Ba2CaNb3O9 (space group Cmmm), under uniaxial strain of +1% in the [100] direction by PET-OMAD-S (machine-learned potential) => strain energy per atom 0.732 meV atom⁻¹, uniaxial stress (tension positive) 1.824 GPa
Cs4As3Cl3 (space group Cm), (001)-plane biaxial strain: -1% by r²SCAN => cell volume per atom 41.7 Å³/atom
ordered NiGe0.25Si0.75 (space group R3), (11-20)-plane biaxial strain: -1.5% by PBEsol => length of lattice vector c 7.779 Å, ρ 7.147 g cm⁻³, nearest-neighbor distance averaged over all atoms 2.349 Å, minimum first-shell coordination distance d_min of Si 2.316 Å, largest Si–ligand distance in the first coordination shell 2.843 Å, lattice strain perpendicular to the (11-20) planes 1.706 %
MgAl2S2Se2 (space group I4_1md) by PBEsol => calculated Eg (direct) 1.726 eV
TaSiCSn (space group Pmm2), under uniaxial strain of -1.5% in the [001] direction by PBE => largest Ta–ligand distance in the first coordination shell 3.129 Å
Ga5Al3Se6S2 (space group P3m1), (0001)-plane biaxial strain: +2% by HSE06@PBE => calculated bandgap energy 1.32 eV
SnWSe4 (space group P2/m) by rev-vdW-DF2 => formation energy per atom -0.28 eV per atom
Pb2HgTe3 (space group Imm2) by PBE => cell volume per atom 34.5 Å³/atom
Sb2S3, 2D slab, uniaxial ε = -1.6% along the shortest lattice translation by PET-OMAD-S (machine-learned potential) => strain energy per atom 1.015 meV atom⁻¹, in-plane uniaxial stress (+ tensile, − compressive) -0.827 N/m
chalcopyrite CdSnAs2 (space group I-42d) by MACE-MPA-0 (machine-learned potential) => c44 19.30 GPa, νH 0.363, speed of sound (longitudinal, polycrystalline) 3.518 km/s, aggregate shear-wave velocity VS 1.633 km/s, Debye temperature ΘD from the average sound velocity 177.4 K [lab value: transverse speed of sound = 2.06 km/s, Debye temperature = 234.4 K (T -> 0 K)]
InBP2 (space group P-4m2) by PBE => unit-cell parameter a 3.595 Å, length of lattice vector c 5.589 Å, ρ 4.313 g cm⁻³, nearest-neighbor distance averaged over all atoms 2.188 Å, minimum first-shell coordination distance d_min of In 2.502 Å, largest In–ligand distance in the first coordination shell 2.502 Å
cubic BaTiO3 (space group Pm-3m) by LDA => formation energy per atom -3.48 eV per atom [lab value: BaTiO3 (tetragonal, P4mm): formation enthalpy = -1641 kJ/mol, or -3.402 eV/atom]
Li3V6O16 (space group Pm) by PBE+U => cell volume per atom 11.6 Å³/atom
Co4Pd (space group Immm) by PBEsol => magnetization M 1.44 μ_B/atom
low quartz (SiO2), ε_biax = +2.25% in the (0001) plane, all other strains zero by PBEsol => strain energy per atom 2.130 meV atom⁻¹, average in-plane normal stress (+ tensile, − compressive) 1.511 GPa
CsCNSe (space group Pnma) by MACE-MPA-0 (machine-learned potential) (remark: without LO-TO splitting) => ω_max(Γ) 2067 cm^-1 [lab value: highest zone-centre phonon = 2057 cm⁻¹ (powder, Raman)]
InGa2AlO6 (space group R3) by r2SCAN0 => calculated bandgap energy 5.59 eV
bcc Fe (space group Im-3m) by r²SCAN => magnetization M 2.65 μ_B/atom [lab value: saturation moment per atom = 2.219 μB (bcc)]
wurtzite Si0.5Ge0.5, under uniaxial strain of -1.2% in the [0001] direction by MACE-MPA-0 (machine-learned potential) (remark: without LO-TO splitting) => ω_max(Γ) 324 cm^-1 [lab value: Si0.5Ge0.5 (diamond-type random alloy, Fd-3m): highest zone-centre phonon = 490 cm⁻¹ (film, 300 K, Raman scattering)]
B2 YZn (space group Pm-3m) by WC => average DOS within approximately ±0.2 eV of the Fermi level 1.160 states/eV per atom, ⟨vF⟩ 2.860 10⁵ m/s
α-HGaO2 (space group Pnma) by PBEsol (remark: without LO-TO splitting) => ω_max(Γ) 2495 cm^-1
ReSeTe, 2D slab by RPBE (remark: doubtful) => E_vac − EF 3.48 eV
NbV4MoC6 (space group P-6m2) by PBE (remark: doubtful) => cell volume per atom 9.9 Å³/atom
ordered Hf0.5Ti0.5S2 (space group P-3m1), (0001)-plane biaxial strain: -2% by HSE06 => calculated bandgap energy 0.73 eV
MoCrO6 (space group Amm2), (001)-plane biaxial strain: +1.5% by LAK => calculated bandgap energy 1.67 eV
ordered GeS1.5Se0.5, 2D slab by HSEsol (remark: doubtful: the step to a band edge, which was taken from another method's bands, may not hold here) => calculated Eg (direct) 0.933 eV
La2MnSnO6 (space group Fm-3m), P = 10 GPa by HSE06 => maximum spin magnetic moment on a single atom 3.949 μB
Sb2GaAs3 (space group P3m1) by SevenNet-l3i5 (machine-learned potential) => cell volume per atom 32.6 Å³/atom
HfZrCrN3 (space group P3m1), under uniaxial strain of +1.5% in the [1-100] direction by HSE06 => calculated bandgap energy 0.00 eV
Ga2TiO5 (space group C2/c) by PBE => unit-cell parameter a 10.12 Å, unit-cell edge length b 5.029 Å, length of lattice vector c 7.061 Å, ρ 5.269 g cm⁻³, nearest-neighbor distance averaged over all atoms 1.930 Å, cell angle beta (conventional cell) 110.4 degrees
NaHgAsS3 (space group Cc) by PET-MAD-S 1.6 (machine-learned potential) => lowest optical phonon frequency at Γ (imaginary shown as negative) 34.60 cm^-1
Zn4S2SeTe (space group P3m1) by PBEsol => lowest optical phonon frequency at Γ (imaginary shown as negative) 41.03 cm^-1